Computed values

With HSE06@PBE, we obtain for rhombohedral ordered PbS₀.₅Se₀.₅ (R3̄m, #166) a calculated smallest direct gap of 0.579 eV. When PbS0.5Se0.5 (alloy, Fm-3m) is measured, the band gap is 0.33 eV (300 K). Calculations on orthorhombic BaO₂Pb (Pma2, #28) with rev-vdW-DF2 yield a volume of 20.0 Å³ per atom. With PET-OMAD-S (machine-learned potential), we obtain for tetragonal N₅Sc₄Y (I4/mmm, #139) a formation energy of -2.01 eV per atom. Calculations on TiCuAl2 (R3m) with PBEsol yield a density of states within about 0.2 eV of the Fermi level of 0.598 states/eV per atom and a mean Fermi velocity of 3.126 10⁵ m/s. Calculations on AuScBr4 (C2/m) with HSEsol yield a calculated band gap of 1.81 eV. Calculations on orthorhombic BCoHf (Pmma, #51) with PBE yield a formation energy of -0.67 eV per atom. With LDA, we obtain for AgBr (F-43m) (+1.5% biaxial strain in the (001) plane, other dimensions held) an electron effective mass of 0.19 electron masses. Experiment gives unstrained AgBr (Fm-3m) an electron mass of 0.29 m_e. Calculations on PbHfO3 (Amm2) (+2.4% biaxial strain in the (100) plane, other dimensions held) with r2SCAN yield a mean distance to the nearest neighbour of 2.106 Å, a shortest distance from O to its first shell of neighbours of 2.026 Å and a longest distance from O to its first shell of neighbours of 2.249 Å.